Computed values

formula	symmetry	system	theory	remark	result	experiment
Hf3S4Se2	-	two-dimensional structure, under an in-plane biaxial strain of +1.5%	PET-OMAD-S+D3(BJ) (machine-learned potential)	-	energy relative to the unstrained cell 4.204 meV/atom; mean in-plane stress, positive in tension 1.174 N/m	-
Li3Ga2FeS6	-	two-dimensional structure	DFT (PBEsol)	not the ground state	electron affinity 6.08 eV	-
indium(I) iodide	Fm-3m	-	SCAN	-	energy relative to the Cmcm structure 38.24 meV/atom	-
ScInN2	R-3m	+2% biaxial strain in the (11-20) plane	DFT (PBEsol)	without LO-TO splitting	top optical phonon 560 cm-1	-
CaMgZn4As4	P2/m	-2.4% biaxial strain in the (001) plane	PET-OMAD-S (machine-learned potential)	-	energy relative to the unstrained cell 9.238 meV/atom; mean in-plane stress, positive in tension -3.214 GPa	-
W4Mo2Ir3Ag3	Pm	-	rSCAN	-	calculated band gap 0.00 eV	-
TaVMoSi6	P2	ε_biax = -1.2% in the (001) plane	DFT (PBE)	-	volume 13.5 Å³/atom	-
ZnO	F-43m	-	DFT (PBEsol)	-	calculated smallest direct gap 0.579 eV	band gap 3.27 eV (zinc blende)
LaBiAl2O6	R32	[1-100], [0001] shear strain component = +1.12%	hybrid DFT (HSE06)	doubtful: the cells may differ in a second way, such as a distortion that only some of them made, so their differences needn't come from the stated change	calculated band gap 4.05 eV	-
Sb2SeTe2	R3m	under uniaxial strain of +1% in the [11-20] direction	PBE+D3(BJ)	-	volume 29.6 Å³/atom	unstrained Sb2SeTe2 (R-3m): volume 30.32 Å³/atom (302 K, diffraction)
tungsten digermanide	I4/mmm	ε_biax = +0.5% in the (100) plane	DFT (PBEsol)	-	density of states within about 0.2 eV of the Fermi level 0.291 states/eV per atom; mean Fermi velocity 4.705 10⁵ m/s; energy relative to the unstrained cell 0.807 meV/atom; mean in-plane stress, positive in tension 1.873 GPa	-
rock-salt HfC	Fm-3m	-0.5% biaxial strain in the (001) plane	SevenNet-0 (machine-learned potential)	without LO-TO splitting	top optical phonon 378 cm-1	-